DFT results

Calculations on Ir2InB (Cmcm) (+1% uniaxial strain along [010]) with r²SCAN (remark: doubtful: the average over energy may be far from the value at the Fermi level itself, and can even change the other way) yield a N(E) within ~0.2 eV of EF of 0.292 states/eV per atom. Calculations on Mg2NiLi (Fm-3m) with MACE-MPA-0 (machine-learned potential) yield a cell volume per atom of 16.1 A^3/atom. Calculations on NbRuIr2 (P4/mmm) with MACE-MPA-0 (machine-learned potential) yield an elastic tensor component C44 of 207.7 GPa, a Poisson's ratio (Hill) of 0.271, an isotropic aggregate VP of 6.073 km/s, a speed of sound (shear waves, polycrystal) of 3.404 km/s and a Debye temperature from elastic wave velocities of 455.7 K. With PET-OMAD-S (machine-learned potential), we obtain for Ti5Ru3 (P4/mmm) a heat of formation of -0.57 eV per atom. Calculations on Li2VF6 (P-31m) with BLYP yield a heat of formation of -3.15 eV per atom. Calculations on LiNbIrAl (P-42m) with r²SCAN yield an a of 6.236 Å, a cell length c of 6.072 Å, a calculated density of 8.974 g/cc, an average nearest-neighbor distance ⟨dNN⟩ of 2.616 Å, a shortest Al nearest-neighbour distance of 2.600 Å and a longest Al bond length in the first coordination shell of 3.118 Å. Calculations on IrRu8 (I4/mmm) with SevenNet-l3i5 (machine-learned potential) yield an elastic tensor component C44 of 139.7 GPa, a Poisson's ratio (Hill) of 0.362, an isotropic aggregate VP of 5.911 km/s, a speed of sound (shear waves, polycrystal) of 2.751 km/s and a Debye temperature from elastic wave velocities of 382.5 K. With r2SCAN+D3(BJ), we obtain for C14H12N2O4 (P-1) (-1.6% biaxial strain in the (001) plane) (remark: doubtful: the cell may not be fully relaxed) a computed bandgap of 3.27 eV. With HSE06+D3, we obtain for tellurantimony (antimony tritelluride) (+2.4% shear strain between [11-20] and [1-100]) a computed bandgap of 0.31 eV. As measured, unstrained Sb2Te3 (R-3m) has a band gap of 0.28 eV. Calculations on Ir2Te (P63/mmc) (on the lattice of Pt2Te) with HSE06 yield a N(E) within ~0.2 eV of EF of 0.822 states/eV per atom. With r²SCAN, we obtain for HfRh (P4/mmm) (on the lattice of TiRh) a bulk modulus B of 341 GPa. With r²SCAN, we obtain for InGa4P2N2Sb (Cm) (at 2.5 GPa) an a of 12.39 Å, a lattice constant b of 3.693 Å, a cell length c of 9.171 Å, a calculated density of 5.542 g/cc, an average nearest-neighbor distance ⟨dNN⟩ of 2.121 Å and a shortest Sb nearest-neighbour distance of 2.563 Å.